First-principles data

MgZnO2 (R3m), at 4 GPa / PBE / reciprocal of the direction-averaged inverse hole effective mass: 0.767 m_e
TiSiC2 (P3m1), at 6 gigapascals / PBE (remark: without LO-TO splitting) / highest optical phonon frequency at Γ: 820 cm-1
PdCuSn8 intermetallic (C222) / LDA / calculated bandgap: 0.0 eV
GaSBr (Pmmn) / rVV10 / reciprocal of the direction-averaged inverse hole effective mass: 0.716 m_e
hafnium platinum silicide HfPtSi2 (Pmc2_1), -1.2% (010) biaxial strain / r2SCAN / longest Pt bond length in the first coordination shell: 2.611 angstrom / perpendicular strain ε⊥ along the (010) normal: 1.081 %
Sn2Ge3Se2Te3 (Cm), +1.5% biaxial strain in the (001) plane / PBEsol / ΔE vs. the undeformed cell: 3.014 meV/atom / mean in-plane stress (negative in compression): 1.230 GPa
sodalite-type MgO / LDA / average volume per atom: 14 Å3/atom; vs expt.: MgO (Fm-3m): volume 9.28 Å³/atom (77 K, diffraction)
gallium aluminum oxide GaAlO3 (Cm), +0.5% (001) biaxial strain / PBE / reciprocal of the direction-averaged inverse hole effective mass: 4.195 m_e / ΔE vs. the undeformed cell: 0.453 meV/atom / mean in-plane stress (negative in compression): 1.727 GPa
ZrSiO4 (P21212) / PBE / reciprocal of the direction-averaged inverse hole effective mass: 1.595 m_e
GaAlN2 (P3m1), -0.75% uniaxial strain along [0001] / PET-OMat-S (machine-learned potential) / lowest q = 0 optical phonon frequency ν_opt (minus sign if imaginary): 184.6 cm-1
FeGa3 intermetallic (P4_2/mnm), +2.4% (001) biaxial strain / r2SCAN / electron band mass: 1.06 m_e
zinc-blende SiGe (F-43m), -0.8% biaxial strain in the (001) plane / PBEsol / static dielectric constant ε0: 15
TiGe2S2O4 (P1) / r2SCAN / formation enthalpy: -1.7 eV/atom
Ta2Nb2Si3Ge (Pm) / PBEsol / average volume per atom: 16 Å3/atom
InBP2 (R3m) / PBEsol / density of states within about 0.2 eV of the Fermi energy: 0.065 states/eV per atom
Al3P2As (P3m1) / revPBE / reciprocal of the direction-averaged inverse hole effective mass: 0.320 m_e
tungsten molybdenum telluride WMo3Te8 (Imm2), -0.5% (010) biaxial strain / rev-vdW-DF2 / calculated lowest direct bandgap: 0.911 eV
yttrium gallium nitride Y4GaN5 (R-3m) / PET-MAD-S 1.6 (machine-learned potential) / bulk modulus K: 158 GPa
LaNiO3 (R-3c) / PBE+U / average volume per atom: 12 Å3/atom; vs expt.: volume 11.25 Å³/atom (diffraction)
SnReS4 (P2/m) / r²SCAN+rVV10 / unit-cell parameter a: 5.545 angstrom / cell length b: 3.387 angstrom / lattice parameter c: 6.480 angstrom / crystallographic density Dx: 5.917 g cm⁻³ / mean NN distance: 2.418 angstrom / cell angle beta (conventional cell): 92.69 °
HfGe2Si3N8 (C2) / rSCAN (remark: doubtful) / reciprocal of the direction-averaged inverse hole effective mass: 1.586 m_e
AuCu3-type LaBi3 / PBEsol / average volume per atom: 30 Å3/atom
Ta2Nb2V3N7 (C2/m), -1.2% biaxial strain in the (001) plane / r2SCAN / longest N bond length in the first coordination shell: 2.262 angstrom / perpendicular strain ε⊥ along the (001) normal: 1.265 %
BaCaHf2O6 (Fm-3m), on the lattice of BaCaTi2O6 / rSCAN (remark: doubtful) / reciprocal of the direction-averaged inverse hole effective mass: 1.151 m_e
HfPN3 (Amm2) / HSE06 / calculated bandgap: 1.8 eV
MnCo7 (P4/mmm), -2% biaxial strain in the (110) plane / MEAM (force field) / ΔE vs. the undeformed cell: 10.38 meV/atom / mean in-plane stress (negative in compression): -7.766 GPa
iron manganese fluoride FeMnF4 (Cmmm) / SevenNet-0 (machine-learned potential) (remark: without LO-TO splitting) / highest optical phonon frequency at Γ: 417 cm-1
CaTl2Sn intermetallic (P4/mmm) / PBEsol (remark: doubtful) / average electron speed at the Fermi level: 6.993 10⁵ m/s
cubic SrTiO3 / PBEsol / G_Hill: 118.5 GPa / aggregate Young's modulus Y (VRH): 293.4 GPa / single-crystal elastic constant C11: 351.7 GPa / single-crystal elastic constant C12: 103.8 GPa / single-crystal elastic constant C44: 115.0 GPa; vs expt.: shear modulus 115 GPa, Young's modulus 285 GPa, C11 318.1 GPa (single crystal, 293 K, ultrasonic), C12 102.5 GPa (cubic perovskite, single crystal, 295 K), C44 124 GPa (single crystal)
ZrMoO2 (P-6) / PBEsol / density of states within about 0.4 eV of the Fermi energy: 0.661 states/eV per atom
Fe2TeSe (P-6m2), at 3 gigapascals / PBEsol / average volume per atom: 20 Å3/atom
1T-ZrTe2 / rVV10 / single-crystal elastic constant C13: 14.78 GPa / single-crystal elastic constant C33: 46.47 GPa / single-crystal elastic constant C44: 15.36 GPa / Voigt-Reuss-Hill Poisson ratio ν_VRH: 0.233